DFT results

- Ta$_{6}$CN$_{2}$ (P312): DFT-LDA volume 13.1 Å³ per atom
- LaNiCdSi (Cmmm): SevenNet-0 (machine-learned potential) volume 20.8 Å³ per atom
- Co$_{2}$CS (Pmn2$_{1}$): DFT (PBE) volume 11.1 Å³ per atom
- Ni$_{5}$AuZn$_{6}$ (Pmmm), -1% [100] uniaxial strain: DFT (PBEsol) volume 12.1 Å³ per atom
- Pb$_{3}$ZrTi$_{2}$O$_{9}$ (P4mm), -3% (001) biaxial strain: SevenNet-l3i5 (machine-learned potential) (remark: doubtful: it relaxed to a cell whose proportions differ from the given one's by over 8%) volume 14.6 Å³ per atom
- AgCu$_{2}$Sn (R$\bar{3}$m), under 4.5 GPa: PET-MAD-S 1.6 (machine-learned potential) volume 15.1 Å³ per atom
- K$_{2}$Sr$_{3}$La$_{2}$O$_{7}$ (Immm), -1.2% [100] uniaxial strain: PET-OMAD-S (machine-learned potential) volume 18.0 Å³ per atom
- Al6PAs5 (Pm), -1.5% biaxial strain in the (001) plane: GFN1-xTB (tight binding) volume 21.2 Å³ per atom
- SnBiSbS$_{4}$ (I$\bar{4}$m2), under 3 GPa: PBE+D3(BJ) volume 23.6 Å³ per atom
- Cr$_{3}$GaO (Pm$\bar{3}$m), under 15 GPa: DFT (PBEsol) volume 10.3 Å³ per atom
- PtSTe (F$\bar{4}$3m): optB88-vdW volume 25.7 Å³ per atom
- ordered Al$_{0.25}$Ga$_{0.75}$Sb (P$\bar{4}$3m), -1.2% (110) biaxial strain: DFT (PBE) volume 29.5 Å³ per atom
- InGa2AlAs4 (Pm): DFT-LDA volume 23.5 Å³ per atom
- hexagonal cadmium(II) telluride, +1% (0001) biaxial strain: Stillinger-Weber (force field) volume 34.4 Å³ per atom [experiment: unstrained CdTe (F-43m): volume = 34.01 Å³/atom (diffraction)]
- InGaAl2O6 (Cm), +0.5% uniaxial strain along [001]: DFT-LDA volume 10.1 Å³ per atom
- NbW$_{6}$MoPt$_{4}$ (Pm), +2% (010) biaxial strain: DFT (PBEsol) volume 15.9 Å³ per atom
- L10 PtZn (P4/mmm), at 3 GPa: DFT (PBE) volume 14.4 Å³ per atom [experiment: PtZn (P4/mmm) at ambient pressure: volume = 14.40 Å³/atom (diffraction)]
- MgCd4O5 (Cm), +2% uniaxial strain along [010]: DFT (r2SCAN) volume 15.3 Å³ per atom
- TiZr$_{2}$NbSi$_{4}$ (Pmmm), +1.2% (001) biaxial strain: DFT (PBEsol) volume 16.3 Å³ per atom
- SrCu2SnSe4 (Ama2): DFT (PBE) volume 25.8 Å³ per atom
- CaAl$_{2}$SnO$_{6}$ (R32): SevenNet-0 (machine-learned potential) volume 10.3 Å³ per atom
- Ga$_{6}$N$_{5}$P (P3m1): PBE+D3(BJ) volume 12.9 Å³ per atom
- PtPdGeSi (Pmc2$_{1}$): DFT (PBE) volume 16.0 Å³ per atom
- Ruddlesden–Popper Sr$_{3}$Co$_{2}$O$_{5}$Cl$_{2}$, -0.75% [110] uniaxial strain: PBE+D3(BJ) volume 14.8 Å³ per atom [experiment: unstrained Sr3Co2O5Cl2 (I4/mmm): volume = 15.06 Å³/atom (diffraction)]